With LDA, we obtain for VMnAl [I4mm, #107] a minimum optical phonon frequency ω_min at the Γ point (imaginary modes negative) of 226.8 1/cm.
Calculations on SrMgZnGa2 [I-4m2] (at 4 GPa) with vdW-DF3-opt1 yield a density of states N(E) averaged over approximately E_F ± 0.2 eV of 0.402 states/eV per atom.
With MACE-MPA-0 (machine-learned potential), we obtain for YSc2InN4 [P4/mmm, #123] ((001) in-plane biaxial strain of -1%) an atomic volume of 12.5 Å³ per atom.
With HSE06, we obtain for Zn4O3S [I-42m] (at 4 GPa) a computed lowest direct bandgap of 2.424 eV.
With rigid-ion Morse (force field), we obtain for θ-alumina [C2/m, #12] (-1% [010] uniaxial strain) an atomic volume of 8.9 Å³ per atom. As measured, unstrained Al2O3 (C2/m) has a volume of 9.37 Å³/atom (diffraction).
With r²SCAN, we obtain for GeO2 (germanium dioxide) [I4_1/amd, #141] a relative energy vs. the P21/c polymorph of 9.25 meV/atom.
With r²SCAN, we obtain for Pt4Cu [I4/mmm, #139] a heat of formation of -0.06 eV atom⁻¹.
Calculations on Na2HgTe2 [I4/mmm, #139] with r²SCAN yield an electron effective mass of 0.28 m_e.
With r2SCAN+SOC, we obtain for In4Al2N5Sb [P3m1, #156] a computed electronic band gap of 0.00 eV.
Calculations on Ge4Sn2S4TeSe [Cm, #8] ((001) in-plane biaxial strain of -0.5%) with GGA-PBEsol yield a longest Ge–X distance (X = first-shell neighbor) of 2.920 Å and a strain perpendicular to the (001) plane of 0.177 %.
Calculations on Sr2MgTe3 [P-3m1, #164] with LDA yield an atomic volume of 31.3 Å³ per atom.
Calculations on AuAgBr6 [R-3, #148] with r²SCAN yield a minimum optical phonon frequency ω_min at the Γ point (imaginary modes negative) of 44.95 1/cm.
With GW (G₀W₀@HSE06), we obtain for RbKCa2P2 [P4mm, #99] a computed lowest direct bandgap of 3.031 eV.
With PET-OMat-S (machine-learned potential), we obtain for CsTlSe [C2/m] a heat of formation of -0.79 eV atom⁻¹.
With r²SCAN, we obtain for BaSiO3 [R-3m] (+2.4% biaxial strain in the (11-20) plane) a strain energy of 14.20 meV/atom and an avg. in-plane stress (+ = tension) of 7.645 GPa.
Calculations on HfPtPdAg [I-4m2, #119] with HSE06 yield a stiffness matrix element C13 of 151.5 GPa, a stiffness matrix element C33 of 278.9 GPa, a stiffness matrix element C44 of 99.67 GPa, an isotropic Poisson ratio (VRH) of 0.316, a longitudinal wave velocity of the polycrystalline aggregate of 4.389 km/s and a transverse sound velocity v_t of the polycrystalline aggregate of 2.278 km/s.
Calculations on Hf3N4 [C2/m] (-1.5% biaxial strain in the (001) plane) with r²SCAN yield a longest N–X distance (X = first-shell neighbor) of 2.341 Å and a strain perpendicular to the (001) plane of 0.901 %.
With PET-OMAD-S+D3(BJ) (machine-learned potential), we obtain for 2H-tungsten disulfide [P6_3/mmc, #194] (sheared by +2.4% between the [0001] and [11-20] axes) a strain energy of 0.796 meV/atom and a shearing stress of 0.628 GPa.
With HSE06, we obtain for Li2TiCrS4 [P2/m, #10] a minimum optical phonon frequency ω_min at the Γ point (imaginary modes negative) of -217.9 1/cm.
Calculations on CaPd2P2 [P4/mmm, #123] with HSE03+SOC yield a density of states N(E) averaged over approximately E_F ± 0.2 eV of 0.278 states/eV per atom.
With PBEsol+D3(BJ), we obtain for RbBrF2 [R-3m, #166] an atomic volume of 25.8 Å³ per atom.
With SevenNet-l3i5 (machine-learned potential), we obtain for MoPt2Cu [P4/mmm] a G_VRH of 73.92 GPa, a VRH-averaged elastic modulus E of 196.2 GPa, a stiffness matrix element C11 of 369.2 GPa, a stiffness matrix element C12 of 84.39 GPa, a stiffness matrix element C13 of 132.6 GPa and a stiffness matrix element C33 of 273.2 GPa.
With r²SCAN, we obtain for Zr2Al [I4/mcm, #140] (lattice parameters set to Zr2Si values) a ρ_ph(300 K) in the ab plane of 44.91 μΩ·cm, an e-ph resistivity at 300 K (I ∥ c) of 28.71 μΩ·cm, a total EPC strength λ of 0.514 and an electron mean free path λ (300 K) of 3.493 nm. Experiment gives unstrained Zr2Al (phase not stated) a resistivity of 80 μΩ cm (293 K).
With GGA-PBEsol, we obtain for Cu2MgSnSSe3 [Cm, #8] a minimum optical phonon frequency ω_min at the Γ point (imaginary modes negative) of 54.68 1/cm.
Calculations on Ni5Ag3 [Cmmm, #65] with PET-OMat-S (machine-learned potential) yield a G_VRH of 52.24 GPa, a VRH-averaged elastic modulus E of 140.1 GPa, an isotropic Poisson ratio (VRH) of 0.341, a longitudinal wave velocity of the polycrystalline aggregate of 4.734 km/s, a transverse sound velocity v_t of the polycrystalline aggregate of 2.327 km/s and a Debye temperature (elastic) of 328.6 K.
With r²SCAN, we obtain for ScAlPAs [R3m, #160] a minimum optical phonon frequency ω_min at the Γ point (imaginary modes negative) of 34.51 1/cm.
With r2SCAN+rVV10, we obtain for Ti4Ru [I4/m] a heat of formation of -0.34 eV atom⁻¹.
With GFN1-xTB (tight binding), we obtain for Si (silicon) [Ia-3, #206] (biaxially strained by +1% in the (111) plane, cell otherwise fixed) a strain energy of 1.958 meV/atom and an avg. in-plane stress (+ = tension) of 1.481 GPa.
Calculations on CrNi2 [P6_3/mmc, #194] (lattice parameters set to CrRh2 values) with HSE06 yield a computed electronic band gap of 0.00 eV.
With r²SCAN, we obtain for In4GaPAs4 [Imm2, #44] (-0.8% [010] uniaxial strain) a computed lowest direct bandgap of 0.314 eV.
With rev-vdW-DF2, we obtain for HfSnS2 [R-3m, #166] an atomic volume of 24.0 Å³ per atom.
With LDA, we obtain for GaPbO3 [P-31m, #162] an electron effective mass of 0.13 m_e.